Simulation summary

DFT-LDA gives Nb substituting for W in WMoTe4 [P-3m1] (1 in 6) a computed max. energy gap near EF of 0.487 eV and a computed HOMO-LUMO gap of 0.000 eV.
DFT (PBEsol) predicts that a neutral Ge-on-Hf antisite (site 2 of 2) in Hf2GeSiO8 [I-4] (24-atom cell) has a computed max. energy gap near EF of 1.801 eV and a computed HOMO-LUMO gap of 1.801 eV.
HSE06 hybrid DFT gives Sb substituting for Se in In4Te2SeS [P3m1] (1 in 4) a computed max. energy gap near EF of 0.486 eV and a computed HOMO-LUMO gap of 0.000 eV.
DFT-LDA predicts that a neutral Te-on-Cd antisite (site 2 of 5) in HgCd5Te6 [P3m1] (36-atom cell) has a computed max. energy gap near EF of 0.241 eV and a computed HOMO-LUMO gap of 0.241 eV.
HSE06 hybrid DFT gives P at the S position in strontium disulfide (SrS2) [I4/mcm] (1 in 16) (remark: doubtful) a computed max. energy gap near EF of 1.125 eV and a net μ_spin per cell of 0.999 μB. As measured, SrS2 (C2/c) has a band gap of 2.47 eV (nanostructure, diffuse reflectance).
r2SCAN meta-GGA predicts that CdK4P2 [R-3m] has a computed max. energy gap near EF of 1.165 eV and a computed HOMO-LUMO gap of 1.165 eV.
r2SCAN meta-GGA gives a neutral As-site vacancy (site 2 of 3) in ordered GaP0.4As0.6 [Cm] (30-atom cell) (remark: doubtful) a computed max. energy gap near EF of 0.470 eV. When undoped GaP0.4As0.6 (alloy, F-43m) is measured, the band gap is 1.91 eV (300 K).
DFT (PBEsol) predicts that Cl at the S position (site 1 of 4) in ordered CdS0.8Se0.2 [Cm] (1 in 12) (remark: doubtful: the moment doesn't fit the electron count, so bands are partly filled on this k-mesh) has a computed max. energy gap near EF of 0.568 eV and a computed HOMO-LUMO gap of 0.000 eV.
HSE06 hybrid DFT predicts that a sheet of GaAlO3 has a computed max. energy gap near EF of 3.086 eV and a computed HOMO-LUMO gap of 3.086 eV.
DFT (PBEsol) gives Ge substituting for Al (site 1 of 3) in LuAl3O6 [R3] (1 in 12) a computed max. energy gap near EF of 2.708 eV and a computed HOMO-LUMO gap of 0.245 eV.
HSE06 hybrid DFT gives P at the N position (next to 3 Al and 1 Ga) in ordered Ga0.5Al0.5N [Pmn2_1] (1 in 16) a computed max. energy gap near EF of 3.758 eV and a computed HOMO-LUMO gap of 3.758 eV.
DFT (PBE) predicts that tetragonal platinum(II) sulfide (under -1% of biaxial strain in the (001) plane) has a computed max. energy gap near EF of 0.451 eV and a computed HOMO-LUMO gap of 0.451 eV. Experimentally, unstrained PtS (P42/mmc) has a band gap of 0.64 eV (thermal gap).
r2SCAN+D3(BJ) gives Hg at the Ga position (site 1 of 3) in ordered Ga0.5Al0.5As [P1] (1 in 6) a computed max. energy gap near EF of 1.354 eV and a computed HOMO-LUMO gap of 0.000 eV.
HSE06@PBE predicts that Zr at the Lu position in Al2YLuO6 [Imm2] (1 in 4) has a computed max. energy gap near EF of 4.824 eV, a computed HOMO-LUMO gap of 1.441 eV, a net μ_spin per cell of 1 μB and a largest on-site spin moment of 0.556 μB.
HSE06 hybrid DFT gives F at the O position (site 2 of 3) in PZT 50/50 (Pb2ZrTiO6) [I4mm] (1 in 18) a computed max. energy gap near EF of 2.977 eV and a computed HOMO-LUMO gap of 0.000 eV.
WC gives a neutral Cu-site vacancy in CuBiSeO [P4/nmm] (32-atom cell) a computed max. energy gap near EF of 0.329 eV and a computed HOMO-LUMO gap of 0.000 eV. As measured, undoped CuBiSeO (ZrSiCuAs type, P4/nmm) has a band gap of 0.8 eV (approximate).
r2SCAN meta-GGA predicts that Sn at the Al position in scandium aluminate (ScAlO3) [R3c] (1 in 8) has a computed max. energy gap near EF of 3.607 eV and a computed HOMO-LUMO gap of 0.652 eV.
revTPSS predicts that Cr substituting for Mo (next to 5 S and 1 Se) in W2Mo2S5Se3 [Cm] (1 in 4) (remark: doubtful) has a computed max. energy gap near EF of 0.630 eV and a computed HOMO-LUMO gap of 0.630 eV.
DFT (PBEsol) predicts that Ba at the Y position in Sc2YN3 [C2/m] (1 in 5) (remark: doubtful: the moment doesn't fit the electron count, so bands are partly filled on this k-mesh) has a computed max. energy gap near EF of 0.585 eV and a computed HOMO-LUMO gap of 0.000 eV.
DFT (PBEsol) predicts that a neutral N-site vacancy (next to 1 Ge and 2 Si) in ordered Ge1.5Si1.5N4 [R3] (28-atom cell) has a computed max. energy gap near EF of 1.064 eV and a computed HOMO-LUMO gap of 0.202 eV.
DFT (PBEsol) gives In at the Sn position (site 2 of 2) in Sn2BiNaO6 [R3] (1 in 6) a computed max. energy gap near EF of 1.662 eV and a computed HOMO-LUMO gap of 0.000 eV.
HSE06 hybrid DFT predicts that AlGa2ScN4 [P3m1] has a computed max. energy gap near EF of 3.576 eV and a computed HOMO-LUMO gap of 3.576 eV.
DFT-LDA gives a neutral Cd vacancy (site 1 of 2) in MgCd2ZnS4 [P3m1] (32-atom cell) a computed max. energy gap near EF of 1.403 eV and a computed HOMO-LUMO gap of 0.000 eV.
LAK predicts that a neutral Hf-on-Ge antisite in TiHfGe2O8 [Immm] (36-atom cell) has a computed max. energy gap near EF of 2.475 eV and a computed HOMO-LUMO gap of 2.475 eV.